With PBEsol+D3(BJ), we obtain for SrAgTeBr (space group P4/nmm) (remark: without LO-TO splitting) a highest zone-center phonon of 181 cm-1.
With DFT (PBEsol), we obtain for Al3 Ga2 In1 N6 (space group P3m1) (-2.25% biaxial strain in the (0001) plane) a strain normal to the (0001) plane of 1.214 %.
With r2SCAN+D3(BJ), we obtain for CS2 (space group Cmce) an onset of strong absorption (10 per μm) of 3.387 eV, a reflectance at 589 nm of 16.90 %, a refractive index at 589 nm of 2.396, an extinction coefficient at 589 nm of 0.000, a refractive index at 193 nm of 1.242 and an extinction coefficient at 193 nm of 0.048.
With DFT (PBEsol), we obtain for Cd3 Se2 Sn2 Te3 (space group C2/m) (+1.5% biaxial strain in the (001) plane) a volume of 27.1 Å³/atom.
Calculations on MgCdZnHgTe4 (space group Pmm2) (+2% uniaxial strain along [010], other dimensions held) with optB86b-vdW yield a calculated band gap of 0.49 eV.
Calculations on Cs2UO4 (space group Cmmm) (+3% uniaxial strain along [100]) with r2SCAN meta-GGA yield a volume of 27.3 Å³/atom.
With r2SCAN meta-GGA, we obtain for Co1 Si2 Ta1 Zr1 (space group C2/m) a density of 8.654 g/cm³, a mean distance to the nearest neighbour of 2.414 Å, a lattice constant a of 9.898 Å, a lattice constant b of 3.709 Å, a lattice constant c of 9.189 Å and a β of the conventional cell of 118.2 °.
Calculations on O9 Pb3 Ti2 Zr1 (space group Pm) with DFT (PBEsol) (remark: doubtful) yield an electron effective mass of 1.00 m_e.
Measurements on C22H4F8O2 (P-1) find a volume of 11.08 Å³/atom (296 K, diffraction). Calculations on C22H4F8O2 (space group P-1) with PET-MAD-S 1.6+D3(BJ) (machine-learned potential) yield a volume of 10.7 Å³/atom.
Calculations on LiH3N3C3Se3Cl (space group R3m) (at 4 GPa) with B3LYP yield a calculated smallest direct gap of 2.476 eV.
Calculations on Ir1 O6 Ru2 (space group P-3m1) with DFT-LDA yield a density of states within about 0.2 eV of the Fermi level of 0.353 states/eV per atom.
Calculations on Ta4Pt3 (space group P6/mmm) with HSEsol yield a calculated band gap of 0.00 eV.
With DFT (PBEsol), we obtain for Pd2NiIn (space group P4/mmm) an elastic constant C12 of 138.9 GPa, an elastic constant C13 of 155.5 GPa, an elastic constant C33 of 212.7 GPa, an elastic constant C44 of 86.90 GPa, a largest spin moment on one atom of 0.417 μB and a Poisson's ratio (Hill average) of 0.349.
With r2SCAN meta-GGA, we obtain for Mn6 O1 (space group P-31m) (-2.25% uniaxial strain along [11-20]) a density of states within about 0.2 eV of the Fermi level of 1.048 states/eV per atom, an energy relative to the unstrained cell of 4.680 meV/atom and a uniaxial stress, positive in tension of -6.552 GPa.
Calculations on Bi4 Co3 Ir1 Ti4 (space group P-43m) with RS-DDH yield a calculated smallest direct gap of 0.770 eV and a median energy of the optical transitions of 2.775 eV.
Experiment gives ZnSiP2 (I-42d) a hole mass of 0.4 m_e. Calculations on chalcopyrite-type zinc silicon phosphide with GLLB-SC yield a hole mass (harmonic mean over directions) of 0.328 m_e.
When unstrained GaS (P63/mmc) is measured, the band gap is 2.4 eV (approximate). Calculations on 2H-gallium(II) sulfide (+4.5% shear strain between [11-20] and [1-100]) with HSE06+D3 yield a calculated band gap of 2.35 eV.
With WC, we obtain for Ba1 Rh3 Sn2 (space group P6/mmm) a density of states within about 0.2 eV of the Fermi level of 0.370 states/eV per atom.
Calculations on Al3B4Sb5As2 (space group Imm2) with AM05 yield a density of states within about 0.4 eV of the Fermi level of 0.072 states/eV per atom.
Measurements on C3H6N8O (P21/c) at ambient pressure find a volume of 9.62 Å³/atom (116 K, diffraction). With rVV10, we obtain for C3H6N8O (space group P2_1/c) (at 1 GPa) a volume of 9.1 Å³/atom.
With r2SCAN meta-GGA, we obtain for Cr2 In1 Lu1 O8 (space group P-3m1) a hole mass (harmonic mean over directions) of 1.413 m_e, a shear modulus (Hill average) of 16.95 GPa, a Young's modulus (Hill average) of 42.39 GPa, an elastic constant C11 of 83.87 GPa and an elastic constant C12 of 37.35 GPa.
With PET-MAD-S 1.6+D3(BJ) (machine-learned potential), we obtain for Cl4 Cs1 Cu2 Tl1 (space group I222) (remark: without LO-TO splitting) a highest zone-center phonon of 391 cm-1.
When CO2 (I, Pa-3) is measured, the bulk modulus is 6 GPa (high-pressure phase, zero-pressure value). With SevenNet-0+D3(BJ) (machine-learned potential), we obtain for CO2 (space group P42/mnm) (at 4 GPa) a bulk modulus of 30 GPa.
With DFT-LDA, we obtain for Rb2VBr5 (space group I4mm) a calculated band gap of 0.00 eV.
With DFT-LDA, we obtain for Hf5 S6 Te4 (space group P3m1) (remark: doubtful: it includes the strain energy of another functional's geometry) a formation energy of -1.32 eV/atom.
With DFT-LDA, we obtain for Co2 Pt1 W1 (space group P4/mmm) (remark: doubtful: the average over energy may be far from the value at the Fermi level itself, and can even change the other way) a density of states within about 0.2 eV of the Fermi level of 0.873 states/eV per atom.
Calculations on Hf2 Ni1 Sb1 Ti4 (space group Pm) (+1.6% biaxial strain in the (100) plane, other dimensions held) with r2SCAN meta-GGA yield a density of states within about 0.2 eV of the Fermi level of 0.953 states/eV per atom, an energy relative to the unstrained cell of 8.165 meV/atom and a mean in-plane stress, positive in tension of 4.390 GPa.
Calculations on K1 Se2 Ta1 (space group P6_3/mmc) with MS2 (remark: doubtful: it includes the strain energy of another functional's geometry) yield a formation energy of -0.97 eV/atom.
With DFT (PBEsol), we obtain for Br1 O6 Sr1 Tl1 (space group P312) (on the lattice of SrTlO6I) an electron effective mass of 0.43 m_e.
Experimentally, GaSe (P63mc) has a hole mass of 1.33 m_e (film, 2 layers, in the basal plane, room-temperature ARPES). Calculations on 4H-gallium selenide (+3% shear strain between [1-100] and [11-20]) with rev-vdW-DF2 yield a hole mass (harmonic mean over directions) of 0.192 m_e, an energy relative to the unstrained cell of 2.353 meV/atom and a shear stress of 1.014 GPa.
With SevenNet-l3i5 (machine-learned potential), we obtain for Mg3 Pb3 S2 Se4 (space group P-3m1) a formation energy of -0.85 eV/atom.
Calculations on C10H10Br4 (space group P2_1/c) (at 2 GPa) with HSE06+D3(BJ) yield a calculated band gap of 3.68 eV.